TaVHfN3 in P3m1, No. 156 by PET-OMat-S (machine-learned potential) (remark: without LO-TO splitting) => ω_max(Γ) 530 1/cm
VAlO4 in I-4m2, No. 119, +0.5% biaxial strain in the (100) plane by CHGNet 0.3.0 (machine-learned potential) => volume 10.6 Å³ per atom
PdCo in P-6m2, No. 187, +2.4% uniaxial strain along [11-20] by DFT (r2SCAN) => N(E) within ~0.2 eV of EF 0.872 states/eV per atom, Fermi velocity averaged over the Fermi surface 3.737 10⁵ m/s, spin polarisation of the electronic states near the Fermi level -71.53 %, largest local magnetic moment (spin contribution) 2.141 Bohr magnetons; vs measured: unstrained PdCo (alloy, Fm-3m): ordered moment = 2 μB (for Co, neutron diffuse scattering)
rutile-type RuO2, +2% biaxial strain in the (001) plane by DFT-PBEsol => a-axis length 4.555 angstrom, c lattice constant 3.046 angstrom, crystallographic density Dx 6.992 g/cm^3, average nearest-neighbour interatomic distance 1.958 angstrom, shortest center-to-vertex distance in the Ru coordination polyhedron 1.958 angstrom, maximum first-shell bond length around ruthenium 1.979 angstrom; vs measured: unstrained RuO2 (rutile, P42/mnm): a = 4.497, c = 3.105 Å; unstrained RuO2 (tetragonal, P42/mnm): density = 6.97 g/cm³ (relative density)
SiO2 in Cmce by DFT-PBEsol => heat of formation -2.88 eV/atom; vs measured: SiO2 (P3221): formation enthalpy = -910.6 kJ/mol, or -3.146 eV/atom (298.15 K, CODATA key value)
Au2RbTlO4 in Amm2, No. 38, on the lattice of CsRbAu2O4 by HSE06@PBE => computed min. direct gap 3.421 eV
AuPt3 in Pm-3m, No. 221 by DFT-PBE => lowest zone-center optical phonon frequency (negative if imaginary) 107.2 1/cm
NiAs2 in C2/c, No. 15, +3% uniaxial strain along [001], other dimensions held by SCAN => computed energy gap 0.22 eV; vs measured: unstrained NiAs2 (β, rammelsbergite, marcasite type, Pnnm): band gap = 0.05 eV (ceramic, approximate thermal gap from 400-500 K data, sintered sample, resistivity versus temperature)